Calculated properties

Sc4AsSb2Bi (P2/m), at 1 GPa; r2SCAN meta-GGA; distance from arsenic to the furthest atom in its first coordination sphere 2.818 Å; relative change in volume ΔV/V0 -1.347 %
In2GaPBi2 (I-4m2, #119), with the lattice vectors of In2GaPSb2; DFT (PBEsol); G_VRH 18.89 GPa; aggregate Young's modulus Y (VRH) 51.34 GPa; elastic tensor component C11 88.31 GPa; elastic tensor component C12 42.99 GPa; elastic tensor component C13 51.69 GPa; elastic tensor component C33 77.77 GPa
InGaAl4P2As4 (C2/m); mBEEF (remark: doubtful: it includes the strain energy of another functional's geometry); enthalpy of formation -0.17 eV/atom
LaF3 (P6_3/mmc, #194); r2SCAN meta-GGA; volume per atom 13.7 Å³ per atom; vs experiment: volume 13.70 Å³/atom (diffraction)